DFT results

## Sr$_{3}$CoZnO$_{6}$ (space group #167), ferromagnetic (0001) planes stacked antiferromagnetically
r²SCAN results
average volume per atom: 12.9 Å3/atom
observed: Sr3CoZnO6 (R-3c): volume = 13.04 Å³/atom (295 K, diffraction)

## PuSi (plutonium monosilicide) (space group #221)
HISS results
average volume per atom: 21.1 Å3/atom
observed: PuSi (Pnma): volume = 21.85 Å³/atom (diffraction)

## AgIn (space group #221)
GGA-PBEsol results
average volume per atom: 20.0 Å3/atom

## CrCo$_{8}$ (space group #139), +1.6% strain applied along the [100] axis
GGA-PBEsol results
remark: doubtful
average volume per atom: 10.5 Å3/atom

## IrSiP (space group #31)
GGA-PBEsol results
average volume per atom: 15.0 Å3/atom

## ZrSiS (zirconium silicon sulfide) (space group #129), -3% equibiaxial strain in (110)
r²SCAN results
average volume per atom: 16.3 Å3/atom
observed: unstrained ZrSiS (P4/nmm): volume = 16.95 Å³/atom (diffraction)

## Ni$_{2}$Au$_{4}$Cu$_{3}$Sn$_{3}$ (space group #156)
r²SCAN results
average volume per atom: 16.9 Å3/atom

## ordered Cd$_{0.5}$Zn$_{0.5}$O (space group #156)
GGA-PBEsol results
average volume per atom: 13.9 Å3/atom

## Fe7SnAl4 (space group P-3m1)
HSE results
average volume per atom: 13.7 Å3/atom

## SrYF$_{5}$ (space group #15)
PET-MAD-S 1.6 (machine-learned potential) results
average volume per atom: 13.6 Å3/atom

## cubic BaNbO$_{3}$, +1% equibiaxial strain in (111)
SCAN+rVV10 results
average volume per atom: 13.8 Å3/atom
observed: unstrained BaNbO3 (Pm-3m): volume = 13.18 Å³/atom (diffraction)

## ZnGeO$_{3}$ (zinc metagermanate) (space group #11)
rev-vdW-DF2 results
average volume per atom: 12.3 Å3/atom

## Zr2PdNiCu2In2 (space group P-4m2)
r²SCAN+rVV10 results
average volume per atom: 16.3 Å3/atom

## Co4Ni3Ru (space group P2/m)
MACE-MPA-0 (machine-learned potential) results
average volume per atom: 11.4 Å3/atom

## ordered Sr$_{0.2}$Ca$_{0.8}$Ag (space group #123), -0.5% equibiaxial strain in (001)
GGA-PBEsol results
average volume per atom: 24.8 Å3/atom

## AsCl$_{3}$ (arsenic trichloride) (space group #148), at 2 GPa
LDA results
remark: doubtful: it relaxed to a cell whose proportions differ from the given one's by over 8%
average volume per atom: 22.1 Å3/atom

## C$_{16}$H$_{10}$ZnN$_{4}$O$_{2}$ (space group #2)
rVV10 results
average volume per atom: 9.9 Å3/atom

## Ba$_{4}$PI$_{5}$ (space group #71)
GGA-PBEsol results
average volume per atom: 44.0 Å3/atom

## AlNb$_{2}$Mo (space group #71)
GGA-PBEsol results
average volume per atom: 16.5 Å3/atom

## NiPtAg$_{12}$ (space group #2)
PET-OMat-S (machine-learned potential) results
average volume per atom: 17.1 Å3/atom

## Zr$_{3}$InN$_{2}$ (space group #194), at 4 GPa
PET-OMAD-S (machine-learned potential) results
average volume per atom: 14.9 Å3/atom

## Rh$_{5}$Pt$_{4}$ (space group #139), -0.75% strain applied along the [110] axis
GGA-PBEsol results
average volume per atom: 14.1 Å3/atom

## Re3Si (space group Fm-3m)
LDA results
average volume per atom: 13.7 Å3/atom

## C$_{4}$H$_{5}$BrN$_{2}$O (space group #2), at 3 GPa
LDA results
average volume per atom: 8.8 Å3/atom
observed: C4H5BrN2O (P-1) at ambient pressure: volume = 11.53 Å³/atom (293 K, diffraction)

## Sn$_{3}$P$_{4}$ (space group #215)
revTPSS results
average volume per atom: 24.8 Å3/atom

## Ag$_{3}$Te$_{6}$BrCl$_{2}$ (space group #1)
HSE results
average volume per atom: 30.2 Å3/atom

## HfS3Se3TiZr (space group R3, no. 146)
r²SCAN+D3(BJ) results
average volume per atom: 22.7 Å3/atom

## LaSiNbO$_{6}$ (space group #163)
GGA-PBEsol results
average volume per atom: 12.5 Å3/atom

## ErB2C (space group Pmma)
GGA-PBEsol results
average volume per atom: 10.6 Å3/atom

## Cs$_{4}$RbCuO$_{2}$Se (space group #123)
GGA-PBEsol results
average volume per atom: 33.7 Å3/atom

## Pb2Cd3SeTe4 (space group I4mm)
SOGGA11 results
average volume per atom: 29.2 Å3/atom

## AgAlSiSe$_{4}$ (space group #82)
AM05 results
average volume per atom: 24.3 Å3/atom